r²SCANh run on GaLuO4Zn (P2/m, monoclinic) finished: net magnetization = 0.0 μ_B/atom
r²SCAN+rVV10 run on BaIn (Cmcm) finished: K_0 = 26 GPa
HSE run on sulvanite Cu3NbSe4 (P-43m) finished: calculated E_g^dir = 2.74 eV [measured: smallest direct gap = 2.45 eV (powder, optical absorption)]
HSE run on Cu2GeHgSe3Te (Cm, monoclinic) finished: calculated bandgap = 0.5 eV
r²SCAN run on La2PtCu3 (Imm2) finished: mass density = 8.71 g/cm³, decomposition energy ΔE_d (compound minus competing phases) = 28 meV/atom, cohesive energy per atom = 4.71 eV atom⁻¹, density of states at the Fermi level = 0.77 per eV per atom
r²SCAN run on Ti4NbC4 (I4/m) finished: r2SCAN plasma frequency = 3.69 eV, ρ(300 K) for 8 nm × 8 nm wire from r2SCAN = 42.6 μΩ·cm, r2SCAN electron-phonon resistivity at 77 K in the Ziman approximation = 2.73 μΩ·cm, electron transport lifetime τ_tr at 300 K (Drude model, r2SCAN) = 11.2 fs, temperature coefficient of resistivity (TCR) due to electron-phonon scattering at 300 K = 0.473 % per K, resistivity anisotropy ρ_max/ρ_min (r2SCAN) = 1.58
DD-RSH-CAM with spin-orbit coupling run on ordered Mg0.75Hg0.25Se (P-43m, cubic) finished: calculated energy by which the lowest direct gap exceeds the band gap with the DD-RSH-CAM functional = 0.00 eV
GW (G0W0 from r²SCAN) run on chalcopyrite cadmium silicon diarsenide (I-42d, tetragonal), start: r²SCAN finished: calculated bandgap = 1.6 eV [measured: band gap = 1.51 eV (chalcopyrite)]
r²SCAN run on AsGaIr2Na (P4/nmm, tetragonal) finished: formation enthalpy = -0.4 eV atom⁻¹
HSE run on O5Pb2W (P2_1/c, monoclinic) finished: calculated bandgap = 3.9 eV [measured: O5Pb2W (C2/m): optical gap = 3.9 eV (at an unstated temperature, by ultraviolet and visible reflectance, on a powder)]
an independent-particle absorption spectrum (r²SCAN, shifted to G0W0's gap) run on cassiterite (tin(IV) oxide), gap: G0W0, wavelength: 193, thickness: 500 finished: calculated blueshift of the optical absorption onset from the electronic band gap = 0.78 eV, refractive index at 193 nm = 2.13, birefringence value (Δn) at λ = 193 nm = 0.240 [measured: refractive index = 1.997 (tetragonal, 293 K), size of the birefringence = 0.098 (cassiterite, at 589 nm)]
r²SCAN+rVV10 run on BrNdS (P2_1/c, monoclinic) finished: modulus of rigidity = 22 GPa, elastic modulus (E) = 56 GPa
Boltzmann equation in PET-MAD, on a structure that the potential relaxed and DFT didn't, with Sr's mass set to 207.2 run on La2SrTe4 (I-42d, tetragonal), temperature: 300, mass of: Sr, mass: 207.2 finished: orientationally averaged κ_ph at T = 300 K from the BTE with a machine-learned force field and an artificial mass for one element = 0.85 W/(m·K), lattice thermal conductivity along the most conductive direction at 300 K from the Boltzmann transport equation (machine-learned potential, atomic mass of one element changed) = 0.93 W/(m·K), lowest directional κ_L at 300 K from the phonon Boltzmann transport equation using a machine-learning interatomic potential, with one element's mass modified = 0.82 W/(m·K), lattice thermal conductivity anisotropy ratio κ_max/κ_min at 300 K (BTE, machine-learned potential, one element's mass changed) = 1.14, isotopically pure κ_lat at 300 K (orientational average, phonon BTE, machine-learned force field, mass substitution on one element) = 0.86 W/(m·K), mean relative phonon linewidth at 300 K (BTE, machine-learning potential, one element's mass changed) = 2.04 %
Boltzmann equation in the hybrid HSE06 run on AlVO4 (aluminium orthovanadate) (P-1, triclinic), temperature: 300 finished: orientationally averaged κ_ph at T = 300 K from the BTE with HSE06 force constants = 8.44 W/(m·K), lattice thermal conductivity along the least conductive direction at 300 K (BTE, HSE06) = 7.16 W/(m·K), lattice thermal conductivity anisotropy ratio κ_max/κ_min at 300 K (BTE, HSE06) = 1.35, mean frequency-normalised phonon linewidth at 300 K from HSE06 Boltzmann transport = 1.26 %, relative coherence contribution to the lattice thermal conductivity at 300 K (BTE, HSE06) = 7.73 %
an independent-particle absorption spectrum (r²SCAN, shifted to HSE06's gap) run on Ba3IrO6 (C2/m, monoclinic) finished: zero-frequency birefringence at the independent-particle level = 0.070, variation of the optical absorption onset with polarisation = 0.07 eV, independent-particle refractive index in the long-wavelength limit = 2.27, independent-particle electronic dielectric constant = 5.14, maximum theoretical power conversion efficiency (PCE) of a solar absorber layer 50 nm thick = 7.6 %, calculated blueshift of the optical absorption onset from the electronic band gap = 0.38 eV
r²SCAN+DMFT at 600 K with a fixed double counting run on Mn6CoRu (Cmmm) finished: sensitivity of the electrical resistivity to a factor-of-ten decrease in the assumed scattering rate = 4 %, thermoelectric power factor S²σ of the paramagnetic phase at 600 K from DMFT = 0.0 μW/(cm K²), paramagnetic DMFT electronic thermal conductivity at 600 K = 13.9 W/(m·K)
r²SCAN run on Ti2BC (Cmcm) finished: intrinsic London penetration depth from r²SCAN, with any correction for spin-orbit coupling = 60 nm, ξ_0 (clean limit, r2SCAN + any SOC correction) = 2250 nm, λ⟨ω²⟩ (r2SCAN, with any SOC correction) = 1000 meV², ω_log = 45.2 meV
r²SCAN, with independent particles run on FeAl (iron monoaluminide) (P4/mmm, tetragonal) finished: Im(ñ) of the film at 248 nm = 1.94, thin-film refractive index (n) at λ = 248 nm = 2.31
r²SCAN run on C2CaHgO6 (R-3, rhombohedral) finished: volume = 12 Å³ per atom
r²SCAN run on NiTi2O5 (Cmcm) finished: calculated bandgap = 1.6 eV
r²SCAN+rVV10 run on As2S5 (diarsenic pentasulfide) (P2_1/c, monoclinic), (10-1) surface finished: surface energy γ = 0.1 J/m^2
r²SCAN with independent particles and HSE06's gap, where absorption reaches 1 per μm run on calcio-olivine (calcium orthosilicate), gap: HSE06, wavelength: 589, thickness: 500 (remark: by direct transitions alone, 0.58 eV above the indirect gap) finished: photon energy at α = 1 × 10⁴ cm⁻¹ = 6.50 eV
DD-r²SCANH run on CaAl2O4 (calcium monoaluminate) (Cmcm, orthorhombic) finished: calculated bandgap = 8.1 eV
r²SCAN run on (011) GePRu2 surface (P2_1/m, monoclinic) finished: surface energy γ = 1.7 J/m^2